Calculated properties

TiMo2CN2 [P3m1]
functional: RPA@PBEsol
remark: doubtful: it includes the strain energy of another functional's geometry
formation energy from the elements: -0.60 eV per atom

YNaOS [R-3m], on the lattice of YAgOS
functional: DFT (r2SCAN)
remark: without LO-TO splitting
highest optical phonon frequency at Γ: 529 cm^-1

YRhTe (yttrium rhodium telluride) [F-43m]
functional: hybrid DFT (HSE06)
calculated min. direct gap: 0.892 eV

Sc2SbS [R-3m]
functional: DFT (r2SCAN)
remark: without LO-TO splitting
highest optical phonon frequency at Γ: 291 cm^-1

ScSb3Se4S2 [Pm]
functional: HSE06+D3(BJ)
effective mass of electrons: 0.30 m_0

CrP (chromium monophosphide) [Cmcm]
functional: DFT (r2SCAN)
V/N: 11.6 A^3/atom
expt.: CrP (Pnma): volume = 12.47 Å³/atom (diffraction)

ordered CdS0.5Se0.25Te0.25 [Amm2]
functional: hybrid DFT (HSE06)
V/N: 28.7 A^3/atom

Pt4Si (platinum silicide) [I4/m]
functional: PET-MAD-S 1.6 (machine-learned potential)
V/N: 15.3 A^3/atom

Ta-W compound Ta5W [P-3m1], at 4 GPa
functional: DFT (PBEsol)
remark: without LO-TO splitting
highest optical phonon frequency at Γ: 185 cm^-1

Mn-Rh-Pt-Al compound MnRhPtAl [F-43m], on the lattice of MnCoPtAl
functional: hybrid DFT (HSE06)
remark: without LO-TO splitting
highest optical phonon frequency at Γ: 300 cm^-1

ordered KAuSe1.5S0.5 [Amm2]
functional: DFT (PBEsol)
effective mass of electrons: 0.68 m_0

Li3UO4 (lithium uranium oxide) [I4/mmm], +3% uniaxial strain along [100], other dimensions held
functional: OFR2
maximum local spin moment: 1.050 μB
strain energy: 6.199 meV atom⁻¹
uniaxial stress (+ tensile, − compressive): 6.731 GPa

AlAs (aluminium arsenide), +1.5% shear strain between [001] and [110]
functional: DFT (r2SCAN)
lowest q = 0 optical phonon frequency ν_opt (minus sign if imaginary): 355.5 cm^-1
directionally averaged lattice thermal conductivity κ_L at 300 K: 100.8 W/m-K
mean phonon thermal conductivity κ_ph at 300 K, excluding phonon-isotope scattering: 100.8 W/m-K
expt.: unstrained AlAs (sphalerite, F-43m): thermal conductivity = 84 W/(m K) (300 K)

InAl2P2Sb [P3m1]
functional: DFT (PBEsol)
V/N: 24.5 A^3/atom

SrVZnF6 (strontium vanadium zinc fluoride) [P312]
functional: DFT (r2SCAN)
formation energy from the elements: -3.27 eV per atom

Rb3Na2I5 [Immm]
functional: r2SCAN+rVV10
V/N: 40.2 A^3/atom

LiO2Cl [Cmcm]
functional: DFT (PBEsol)
calculated E_g: 2.51 eV

RbAg2AuS2 (rubidium silver gold sulfide) [C2/m], -1.6% biaxial strain in the (010) plane
functional: MVS
calculated min. direct gap: 2.483 eV

SiO2 (silicon dioxide) [Ibam], -2.4% uniaxial strain along [100]
functional: DFT (r2SCAN)
unit cell dimension a: 4.733 Å
b-axis length: 10.74 Å
length of lattice vector c: 8.930 Å
D_calc: 2.636 g cm⁻³
average nearest-neighbor distance: 1.608 Å
d_min(O–first shell): 1.606 Å
expt.: unstrained SiO2 (amorphous, fused quartz fiber): density = 2.2 g/cm³

ordered Ba0.5Ca0.5CdAg [P-3m1]
functional: PET-OMAD-S (machine-learned potential)
formation energy from the elements: -0.30 eV per atom

orthorhombic cesium lead tribromide
functional: DFT (LDA)
calculated E_g: 2.68 eV

Fe-Ga compound Fe3Ga [Immm], +1% uniaxial strain along [010]
functional: hybrid DFT (HSE06)
lowest q = 0 optical phonon frequency ν_opt (minus sign if imaginary): 129.7 cm^-1

Ni-Cu compound Ni4Cu3 [R3], on the lattice of Pt4Cu3
functional: DFT (r2SCAN)
density of states N(E) averaged over approximately E_F ± 0.2 eV: 0.938 states/eV per atom
spin polarization ratio near the Fermi energy: -62.21 %
maximum local spin moment: 0.725 μB

Cu3AuN [Pm-3m]
functional: DFT (r2SCAN)
formation energy from the elements: 0.15 eV per atom

MgCd2SeSTe [Cm], +2% biaxial strain in the (001) plane
functional: RS-DDH
calculated E_g: 2.17 eV

Nb-Pt-Zn compound NbPtZn [Cmcm]
functional: DFT (PBEsol)
V/N: 15.8 A^3/atom

CaZn2PCl3 [Pm]
functional: PET-OMAD-S+D3(BJ) (machine-learned potential)
formation energy from the elements: -1.20 eV per atom

KSrAs [F-43m]
functional: SevenNet-l3i5 (machine-learned potential)
G_VRH: 10.12 GPa
Young's modulus (Voigt–Reuss–Hill average): 26.51 GPa
single-crystal elastic constant C11: 44.12 GPa
single-crystal elastic constant C12: 12.71 GPa
single-crystal elastic constant C44: 7.49 GPa
Voigt-Reuss-Hill Poisson ratio ν_VRH: 0.309

Al4CSO3 [Cmc21]
functional: hybrid DFT (HSE06)
V/N: 13.5 A^3/atom

HfTeH2 [R3m]
functional: DFT (PBEsol)
G_VRH: 66.79 GPa
Young's modulus (Voigt–Reuss–Hill average): 164.0 GPa
single-crystal elastic constant C11: 216.9 GPa
single-crystal elastic constant C12: 52.18 GPa
single-crystal elastic constant C13: 35.59 GPa

LaCuSi (lanthanum copper silicide) [P63/mmc], -1.5% uniaxial strain along [11-20]
functional: TM
density of states N(E) averaged over approximately E_F ± 0.2 eV: 0.652 states/eV per atom

ordered CaSi0.5Ge0.5O3 [Pmc21]
functional: DFT (r2SCAN)
bulk elastic modulus: 70 GPa